Calculated properties

Compound & Space group & System & Theory & Remark & Result & observed \\
\hline
Pt5Al & #65 & - & PET-MAD-S 1.6 (machine-learned potential) & - & volume 15.0 Å³/atom & - \\
CuNi3V4O14 & #1 & - & PBEsol & doubtful & net moment 0.23 μB/atom & - \\
SnGe5Se3S3 & #8 & - & PBEsol & - & density 5.332 g/cm³; mean distance to the nearest neighbour 2.638 Å; lattice constant a 13.09 Å; lattice constant b 3.880 Å; lattice constant c 11.10 Å; β of the conventional cell 115.7 ° & - \\
Ca2Au2Zn(100) slab & #127 & film thickness 11.0 Å & r²SCAN & - & mean distance to the nearest neighbour 2.797 Å; distance between the film's outermost nuclei 10.25 Å; shortest distance between two atoms 2.643 Å & - \\
La2GeMoO8 & #82 & - & RS-DDH & - & calculated widest gap near the Fermi level 4.553 eV; calculated gap between filled and empty levels 4.553 eV & - \\
cotunnite HfO2 & Pnma & Cu substituting for Hf, 1 in 16 & PBEsol & - & calculated widest gap near the Fermi level 2.950 eV; calculated gap between filled and empty levels 0.000 eV & undoped HfO2 (monoclinic, P21/c): band gap = 5.8 eV \\
mullite-type Bi2Al4O9 & - & - & SOGGA & - & energy of formation -2.46 eV/atom & - \\
TaTe3 & #11 & neutral Te monovacancy (site 5 of 6), supercell of 32 atoms, under tantalum-rich conditions & r2SCAN+D3(BJ)-ATM & doubtful: it includes the strain energy of another functional's geometry & defect formation energy 1.85 eV & - \\
Hf2Zr2Al3 & Cmmm & neutral Hf vacancy, 28-atom cell, from the pure elements & optB86b-vdW & doubtful: it includes the strain energy of another functional's geometry & defect formation energy 2.39 eV & - \\
HfSe2I2 & P-1 & - & PET-OMat-S+D3(BJ) (machine-learned potential) & - & bulk modulus 20 GPa & - \\
BaAg3Sb2(110) slab & #12 & film thickness 4.4 Å & PBEsol & - & surface energy 0.66 J/m2 & - \\
Mg2NF & #141 & - & PBEsol & - & volume 10.9 Å³/atom & volume = 11.00 Å³/atom (diffraction) \\
RuCoCu2Al5 & #44 & - & PET-OMat-S (machine-learned potential) & - & lowest optical phonon at the zone centre (negative if imaginary) 70.70 cm⁻¹ & - \\
Sn4S3SeTe4 & Cm & neutral Se vacancy, 48-atom cell, from the pure elements & MACE-MPA-0 (machine-learned potential) & - & defect formation energy 0.86 eV & - \\
Hf3MoRu2 & - & (110) film, ≈11-Å-thick layer & PBEsol & - & work function 4.38 eV & - \\
Hf2MnRh & - & (110) film, about 9 Å thick, with Fe for the outermost Mn & HSE06 & - & density of states within about 0.2 eV of the Fermi level 0.302 states/eV per atom; spin polarisation near the Fermi level -4.64 %; largest spin moment on one atom 2.165 μB & - \\
RaSr2S3 & #164 & neutral S monovacancy (next to 6 Sr), periodic cell with 24 atoms & r²SCAN & - & mean outward shift of the defect site's first shell of neighbours 0.015 Å; largest shift of a host atom 0.016 Å & - \\
Sr2InAs2 & #36 & - & HSE06 & - & calculated band gap 0.00 eV & - \\
Zr2CoPt3Si4 & #115 & neutral Si monovacancy (site 2 of 3), periodic cell with 40 atoms & PBEsol & - & density of states within about 0.4 eV of the Fermi level 0.429 states/eV per atom; largest spin moment on one atom 0.000 μB & - \\
MnNi3Ga(010) slab & #15 & film thickness 12.9 Å & r²SCAN & - & density of states within about 0.2 eV of the Fermi level 0.626 states/eV per atom; spin polarisation near the Fermi level -28.61 %; largest spin moment on one atom 3.609 μB & - \\
Fe6Co5Ni & - & (10-10) film, ≈10-Å-thick layer, film plane {211} in the underlying cubic frame, outermost Fe exchanged for Ru & HSE06 & doubtful: the cells may differ in a second way, such as a distortion that only some of them made, so their differences needn't come from the stated change & density of states within about 0.2 eV of the Fermi level 0.212 states/eV per atom; spin polarisation near the Fermi level 16.37 % & - \\
Pb3SeTe2 & #71 & Cl dopant on a Te site, 10% Cl doping & r²SCAN & - & calculated gap between filled and empty levels 0.000 eV & - \\
Mn3SnN & Pm-3m & S substituting for N, 1 in 7 & AM05 & - & density of states within about 0.4 eV of the Fermi level 1.005 states/eV per atom; spin polarisation near the Fermi level -17.30 %; net spin moment of the cell 17.71 μB; largest spin moment on one atom 0.945 μB & - \\
Ag7Au & #2 & - & r²SCAN & - & volume 17.3 Å³/atom & - \\
Cs2Ni3S4 & #69 & - & PBEsol & - & energy of formation -0.80 eV/atom & - \\
sodium hexachloromolybdate(III) & #163 & Nb dopant on a Mo site, substitution level 1/4 & PBEsol & - & substitution energy -1.05 eV & - \\
In2GaAl4P7 & #8 & neutral In monovacancy (site 1 of 2), periodic cell with 28 atoms & PBEsol & - & mean outward shift of the defect site's first shell of neighbours -0.247 Å; largest shift of a host atom 0.394 Å & - \\
BaBePH & P3m1 & - & rVV10+SOC & - & bulk modulus 59 GPa & - \\
La2Ag2O5 & #12 & - & SevenNet-0 (machine-learned potential) & - & shear modulus (Hill average) 30.91 GPa; Young's modulus (Hill average) 81.97 GPa; Poisson's ratio (Hill average) 0.326; longitudinal speed of sound in a polycrystal 4.204 km/s; transverse speed of sound in a polycrystal 2.137 km/s; elastic Debye temperature 285.2 K & - \\
W2Mo4AlGa & #47 & - & PET-OMAD-S (machine-learned potential) & - & volume 15.0 Å³/atom & - \\
cubic Pt3Al & - & Sn dopant on a Pt site, substitution level 1/24 & r²SCAN & - & lattice constant a 3.905 Å; mean distance from the doped site to its 12 nearest neighbours 2.803 Å; change in volume per atom 1.202 % & - \\
Hf2TiS2Se4 & C2/m & - & HSE06+D3 & - & calculated smallest direct gap 0.988 eV & - \\